Computed values

GW (G₀W₀@r2SCAN) gives Br2CY2 (space group R-3m) (start: r²SCAN) a calculated band gap of 1.8 eV.
r2SCAN+rVV10 predicts that CHf5Sb3 (space group P6_3/mcm) has a calculated band gap of 0.0 eV.
HSE06 predicts that BaCaO6Sr4 (space group P3m1) has a calculated band gap of 4.2 eV.
HSE06 gives BBaN2Na (space group P4/nmm) a calculated band gap of 2.9 eV.
r2SCAN+rVV10 gives As2Th (space group Pnma) a calculated band gap of 0.0 eV.
r²SCAN gives BaPt2Sr3 (space group P-3m1) a calculated band gap of 0.0 eV.
HSE06 gives CsP2PtRb (space group Cmcm) a calculated band gap of 1.5 eV.
As measured, F2Zn (P42/mnm) has a band gap of 7.0 eV. HSE06 gives rutile F2Zn a calculated band gap of 6.2 eV.
HSE06 predicts that Na4S14Zr3 (space group C2/c) has a calculated band gap of 2.4 eV.
r2SCAN+rVV10 gives As2MnZn2 (space group P-3m1) a calculated band gap of 0.0 eV.
HSE06 gives Cu3TaPdTe4 (space group P-43m) a calculated band gap of 1.6 eV.
Experiment gives PbS (Fm-3m) a band gap of 0.41 eV (powder, diffuse reflectance). GW (G₀W₀@HSE06) predicts that PbS (space group P63/mmc) (start: HSE06) has a calculated band gap of 0.6 eV.
r2SCAN+rVV10 predicts that BaBiSnZn2 (space group P4/nmm) has a calculated band gap of 0.0 eV.
r2SCAN+rVV10 predicts that NaO3Re (space group Pm-3m) has a calculated band gap of 0.0 eV.
vdW-DF-cx gives BaCl6Pb2 (space group P321) a calculated band gap of 3.2 eV.
In experiments on KLaGeS4 (P21), the band gap is 3.34 eV. HSE06 predicts that KLaGeS4 (space group P21) has a calculated band gap of 3.4 eV.